Formula	Symmetry	Case	Theory	Remark	Result	experimental value
Zr₃GaC	Cmcm, orthorhombic	-	DFT (r2SCAN)	-	formation energy -0.82 eV atom⁻¹	-
ordered In₀.₅Ga₀.₅Bi	C2/m, monoclinic	(001) plane strained biaxially by +2.4%, remaining dimensions unchanged	SOGGA	-	electronic DOS in a window of about ±0.2 eV centered on the Fermi energy 0.411 states/eV per atom	-
Ti₃Si₃CN₅	P3m1, trigonal	-	DFT (PBEsol)	-	formation energy -1.04 eV atom⁻¹	-
NiOBr	Pmmn, orthorhombic	in the TiOBr lattice	r2SCAN+rVV10	-	nearest-neighbor distance averaged over all atoms 2.164 Å; mean distance d_avg of the 4 nearest atoms from the Ni site 2.037 Å	-
WSnS₂Se₂	R3m, rhombohedral	-	r2SCAN+D3(BJ)	-	electronic DOS in a window of about ±0.2 eV centered on the Fermi energy 0.137 states/eV per atom	-
LiAlC	P6₃/mmc, hexagonal	-	DFT (PBEsol)	without LO-TO splitting	maximum zone-center phonon frequency (no LO-TO splitting) 747 1/cm	-
CsIF₂	R-3m, rhombohedral	-	DFT (r2SCAN)	doubtful	direction-averaged hole mass mh (harmonic mean) 2.115 m0	-
MnPd₃PtNi₃	P-4m2, tetragonal	-	DFT (PBEsol)	doubtful	volume 12.9 Å³/atom	-
FeRh₄AuGa₂	P4/mmm, tetragonal	under biaxial strain of -1.5% in the (001) plane	DFT (PBEsol)	-	out-of-plane strain ε⊥ for the (001) orientation 2.441 %	-
ordered In₀.₆Ga₀.₄Sb	I-4m2, tetragonal	-	DFT (PBEsol)	-	B0 46 GPa	-
VCoGe	I4mm, tetragonal	-	DFT (PBEsol)	-	electronic DOS in a window of about ±0.2 eV centered on the Fermi energy 0.732 states/eV per atom; Fermi velocity averaged over the Fermi surface 1.881 10⁵ m/s; shear modulus (VRH average) 74.86 GPa; Young's modulus E in the Hill approximation 200.5 GPa; C11 304.1 GPa; C12 140.1 GPa	-
beta-tetrathiafulvalene (C₆H₄S₄)	-	pressurized to 0.5 GPa	r2SCAN+D3(BJ)	-	cell length a 7.676 Å; b 8.260 Å; cell parameter along the c axis 12.56 Å; mass density 1.780 g/cm³; nearest-neighbor distance averaged over all atoms 1.306 Å; shortest C–X distance (X in the first shell) 1.079 Å	C6H4S4 (P-1): a = 8.31, b = 12.78, c = 7.958 Å (100 K, X-ray diffraction, on the paper's own axes)
Sc₂PtAl₄Sn₂	I4/mmm, tetragonal	-	OFR2	-	electronic DOS in a window of about ±0.2 eV centered on the Fermi energy 0.394 states/eV per atom	-
AuCu	Pm-3m	-2.4% biaxial strain in the (001) plane	r2SCAN+D3(BJ)	-	electronic DOS in a window of about ±0.2 eV centered on the Fermi energy 0.289 states/eV per atom; Fermi velocity averaged over the Fermi surface 11.06 10⁵ m/s	-
Hg₂Al₃GaTe₈	C2, monoclinic	-	PET-OMAD-S (machine-learned potential)	-	shear modulus (VRH average) 17.25 GPa; Young's modulus E in the Hill approximation 43.11 GPa; polycrystalline Poisson's ratio ν (Hill average) 0.249; longitudinal sound velocity vl (polycrystalline) 2.956 km/s; aggregate shear-wave velocity VS 1.708 km/s; Debye temperature from elastic constants 178.7 K	-
Fe3B	I-42m	-	hybrid DFT (HSE06)	-	electronic DOS in a window of about ±0.4 eV centered on the Fermi energy 0.315 states/eV per atom; DOS spin polarization near EF -32.00 %; largest single-site spin moment (m_max) 2.877 Bohr magnetons	-